HSE predicts that IrPdCuGa [F-43m] (+1% biaxial strain in the (001) plane) has a lowest optical phonon at the zone centre (negative if imaginary) of 144.7 cm⁻¹.

HSE gives Ti4Nb3 [R-3m] a lowest optical phonon at the zone centre (negative if imaginary) of -80.75 cm⁻¹.

GGA-PBEsol gives GaPd2AlSr [I-4m2, no. 119] a volume of 19.7 Å³ per atom.

r²SCAN predicts that Ga5As4Sb [I-4] has a mean electron mass of 0.04 electron masses.

HSE gives SrLuSb [I4/mmm] an energy of formation of -0.89 eV per atom.

r²SCAN predicts that Rb3CsTeSe [I212121, no. 24] has a hole mass (harmonic mean over directions) of 2.258 m_e, a highest zone-centre vibration of the computed cell of 97.04 cm⁻¹ and an energy of mixing from CsRb3Te2 and CsRb3Se2 in the P-4m2 structure of 5.693 meV/atom.

HSEsol gives Al3Se2S2 [C2/m, no. 12] a volume of 18.5 Å³ per atom.

GGA-PBEsol predicts that CdMgSrN2 [I4mm, no. 107] has a density of states within about 0.2 eV of the Fermi level of 0.061 states/eV per atom.

rVV10 gives TiSTe [P3m1, no. 156] a lowest optical phonon at the zone centre (negative if imaginary) of 19.77 cm⁻¹.

GGA-PBEsol gives TiHfSi2S8 [I-4m2, no. 119] (uniaxial strain ∥ [100]: -0.75%) an energy relative to the unstrained cell of 0.484 meV/atom and a uniaxial stress, positive in tension of -1.061 GPa.

MS1 predicts that Ti2SiC [P4/mmm] (+1% uniaxial strain along [100]) has a density of states within about 0.2 eV of the Fermi level of 0.152 states/eV per atom, a mean Fermi velocity of 4.124 10⁵ m/s, an energy relative to the unstrained cell of 0.983 meV/atom and a uniaxial stress, positive in tension of 2.402 GPa.

r2SCAN+rVV10 gives AuTaO3 [R-3c] (remark: doubtful: it includes the strain energy of another functional's geometry) an energy of formation of -1.95 eV per atom.

SevenNet-0 (machine-learned potential) predicts that HfScO [P4/nmm, no. 129] has an energy of formation of -1.96 eV per atom.

HSE predicts that GaAlB2P4 [Amm2] (-2% biaxial strain in the (001) plane) has a computed smallest direct gap of 1.440 eV, an energy relative to the unstrained cell of 9.414 meV/atom and a mean in-plane stress, positive in tension of -4.942 GPa.

HSE gives ZnMgSe2 [P-4m2, no. 115] (shear strain of +1.5% between the [100] and [001] directions) a computed band gap of 2.88 eV.

evGW0@r2SCAN gives InAlN2 [P-4m2, no. 115] a computed band gap of 2.32 eV. Measurements on Al0.5In0.5N (alloy, wurtzite, P63mc) find an optical gap of 2.56 eV (film, sputtered on sapphire, degenerate n-type 10^20-10^21 cm-3, Burstein-Moss shifted).

GGA-PBEsol predicts that Al2CuAgS4 [I-42m, no. 121] (remark: doubtful) has a static permittivity of 8.7.

HSE predicts that ScNb2B6 [P6/mmm] has a lowest optical phonon at the zone centre (negative if imaginary) of 239.6 cm⁻¹.

r2SCAN+rVV10 gives Fe4TiHf [F-43m, no. 216] (remark: doubtful) a density of states within about 0.2 eV of the Fermi level of 0.556 states/eV per atom, a spin polarisation near the Fermi level of -2.05 % and a largest spin moment on one atom of 2.470 μB.

AM05 gives AlScCs2Te4 [C2, no. 5] a volume of 43.6 Å³ per atom.

vdW-DF3-opt2 predicts that CuCaGeSi2 [I4mm, no. 107] has a density of states within about 0.2 eV of the Fermi level of 0.211 states/eV per atom.

PET-OMAD-S (machine-learned potential) predicts that Nb5TaSn2 [P-4m2] (remark: without LO-TO splitting) has a top optical phonon of 207 cm⁻¹.

HSE predicts that WIrO5 [Amm2, no. 38] has an energy of formation of -1.30 eV per atom.

rSCAN gives chalcopyrite zinc tin arsenide (under biaxial strain of +0.5% in the (001) plane) a computed smallest direct gap of 0.223 eV. Measurements on unstrained ZnSnAs2 (I-42d) find a band gap of 0.7 eV (polycrystal, thermal gap from Arrhenius slope of high-temperature conductivity).